Compound  Space group  System  experiment  Theory  Remark  Calculated bandgap energy [eV]
LaTiNO2  I212121  -  -  PBEsol+U  -  1.59
MoO<sub>2</sub>I<sub>2</sub>  C2/c, no. 15  -  -  DFT-HSE06  doubtful  0.24
I<sub>2</sub>Cl  P1, no. 1  -  -  DD-r²SCANH  -  2.71
NbYSe<sub>4</sub>  C2/c, no. 15  -1% (010) biaxial strain  -  DFT-HSE06  -  0.22
ZrKCsF<sub>6</sub>  P312, no. 149  -1.5% (10-10) biaxial strain  -  DFT-PBEsol  -  6.99
gallium(III) selenide  Cm, no. 8  -  Ga2Se3 (phase not stated): band gap 1.9 eV  Hartree-Fock  -  7.58
Al<sub>4</sub>As<sub>3</sub>Sb  P-4m2, no. 115  -  -  DFT-PBEsol  -  0.94
2H-tungsten diselenide  P6<sub>3</sub>/mmc, no. 194  sheared by +1.5% between the [11-20] and [0001] axes  unstrained WSe2 (2H, P63/mmc): band gap 1.3 eV (time-resolved ARPES)  r²SCAN+rVV10  -  1.13